{"compound": "Cs2Rb2K3NaS4", "space_group": "Fmm2", "method": "DFT-r2SCAN", "density [g/cm³]": 2.892, "mean distance to the nearest neighbour [Å]": 3.127, "lattice constant a [Å]": 10.06, "lattice constant b [Å]": 10.07, "lattice constant c [Å]": 15.98, "mean distance from Na to its 4 nearest neighbours [Å]": 2.953}
{"compound": "tetragonal K3AgBr2", "space_group": "I4/mmm, tetragonal", "method": "DFT-HSE06", "formation energy [eV per atom]": -1.21}
{"compound": "BaCa2MgO", "space_group": "P4/mmm", "method": "DFT-r2SCAN", "lowest optical phonon at the zone centre (negative if imaginary) [cm⁻¹]": 87.98}
{"compound": "cubic ScZnNiIn", "space_group": "F-43m, cubic", "method": "DFT-HSE06", "density of states within about 0.2 eV of the Fermi level [states/eV per atom]": 0.346, "mean Fermi velocity [10⁵ m/s]": 6.240, "shear modulus (Hill average) [GPa]": 43.64, "Young's modulus (Hill average) [GPa]": 114.7, "elastic constant C11 [GPa]": 131.0, "elastic constant C12 [GPa]": 88.23}
{"compound": "rhombohedral NaIrSe2", "space_group": "R3m, rhombohedral", "method": "DFT-r2SCAN", "density [g/cm³]": 7.424, "mean distance to the nearest neighbour [Å]": 2.650, "lattice constant a [Å]": 3.805, "lattice constant c [Å]": 19.96, "mean distance from the Se site to its 3 nearest neighbours [Å]": 2.524}
{"compound": "monoclinic strontium gallium tantalate", "space_group": "C2/m, monoclinic", "method": "DFT-HSE06", "calculated smallest direct gap [eV]": 5.736}
{"compound": "tetragonal rutile vanadium dioxide", "system": "under an applied pressure of 2.5 GPa", "experiment": "VO2 (P42/mnm) at ambient pressure: volume = 9.77 Å³/atom (diffraction)", "method": "PET-OMat-S (machine-learned potential)", "remark": "doubtful: it relaxed to a cell whose proportions differ from the given one's by over 8%", "volume [Å³ per atom]": 10.2}
{"compound": "monoclinic Y2Br4ICl", "space_group": "Cm, monoclinic", "method": "rVV10", "volume [Å³ per atom]": 35.2}